Computed values

MoFeCa₂O₆ (R3) by r2SCAN -> net spin moment 0.40 μB/atom [experiment: MoFeCa2O6 (monoclinic double perovskite, P21/c): saturation moment per atom 0.37 μB (ceramic, SQUID magnetometry)]
FeTlSbI₆ (P1̄) by r²SCAN+rVV10 (remark: the magnetic order is undecided) -> maximum atomic magnetic moment μ_max 3.54 μB, saturation magnetization 0.13 T
Tl2SnTe2 (Cm) by LDA -> net spin moment 0.00 μB/atom
CuLu₂LiTe₄ (P3m1) by r2SCAN -> heat of formation -1.20 eV/atom